Calculated properties

Compound  Symmetry  Theory  Volume [Å³/atom]  experiment
L21 AlTiFe₂  -  DFT (r2SCAN)  12.4  -
Pd₂SbTe  #187  DFT (r2SCAN)  21.3  -
Pd₂RhFe₃  #65  DFT (r2SCAN)  13.6  -
BiLaO₃  #14  DFT (r2SCAN)  17.1  -
Ga₃Ba  #194  DFT (r2SCAN)  26.1  -
In₂Ag₃Ca  #194  DFT (r2SCAN)  21.7  -
Sn₆Mn₆Ti  #191  DFT (r2SCAN)  18.5  -
Ga₂InSr₂  #12  DFT (r2SCAN)  28.3  -
LaCa₆Te₈  #225  r2SCAN+rVV10  33.9  -
Sn₃InNb₁₂  #47  DFT (r2SCAN)  18.7  -
AlGa₂Y  #62  DFT (r2SCAN)  19.6  -
SrAs₃F₁₅  #19  DFT (r2SCAN)  16.4  -
SnY₂Si₂  #127  DFT (r2SCAN)  22.3  -
ZnSc₃C₂  #194  DFT (r2SCAN)  15.9  -
Sc3Zn2Al  Cmmm  DFT (r2SCAN)  18.8  -
GaCdNaF₆  #163  DFT (r2SCAN)  12.9  -
Zr5Ge2Sb  I4/mcm  DFT (r2SCAN)  20.6  -
InScCl₄  #60  r2SCAN+rVV10  30.8  -
PuLi₂NaCl₈  #2  r2SCAN+U  26.9  -
AlIrMnTa  #216  DFT (r2SCAN)  14.0  -
IrPuCsO₆  #12  DFT (r2SCAN)  16.4  -
Sn₇Mn₈La₂₁C₁₂  #225  DFT (r2SCAN)  24.0  volume = 24.45 Å³/atom (295 K, diffraction)
Zn₄Ir₄La₃  #71  DFT (r2SCAN)  19.7  -
Au₂PtLa₃  #71  DFT (r2SCAN)  29.1  -
RbK₂GdAs₂O₈  #164  DFT (r2SCAN)  16.6  -
Zn₁₀CaSr  #47  DFT (r2SCAN)  17.6  -
AlVNi₂  #225  DFT (r2SCAN)  11.9  -
PdFe₄V  #216  DFT (r2SCAN)  12.9  -
Ce3Pd20Si6  Fm-3m  DFT (r2SCAN)  16.1  -
Cr₂K₂SiSe₆  #12  r2SCAN+rVV10  24.3  -
RhBr₂Cl  #70  r2SCAN+rVV10  24.6  -
Ni2In-type YbH₂  -  DFT (r2SCAN)  10.4  YbH2 (Fm-3m): volume = 12.13 Å³/atom (diffraction)